{"compound": "cubic NiFeW₆", "space_group": "Pm3̄, cubic", "method": "PBE", "magnetization M [μ_B/atom]": 0.28}
{"compound": "Pb2FeBiO6", "space_group": "Fm-3m", "system": "at 5 GPa", "method": "PBEsol", "remark": "not the ground state", "magnetization M [μ_B/atom]": 0.29}
{"compound": "Pt3Pd2Ni2", "space_group": "R3m", "method": "PBE", "magnetization M [μ_B/atom]": 0.38}
{"compound": "orthorhombic FeLiPO₄", "space_group": "Pnma, orthorhombic", "system": "+1.5% [100] uniaxial strain, lateral dimensions fixed", "method": "BLYP", "remark": "not the ground state", "magnetization M [μ_B/atom]": 0.57, "observed": "unstrained FeLiPO4 (orthorhombic olivine, Pnma): saturation moment per atom 0.6286 μB (single crystal, in a saturating field, 5 K, pulsed-field magnetization)"}